Mg$_3$Zr$_4$ [I4/mmm] was studied in hybrid DFT (HSE06), where its computed bandgap equals 0.0 eV. Measurements on CdSe0.6Te0.4 (hexagonal, P63mc) find a band gap of 1.55 eV (film, optical absorption). Cd5Se3Te2 [R3m] was studied in hybrid DFT (HSE06), where its computed bandgap equals 1.0 eV.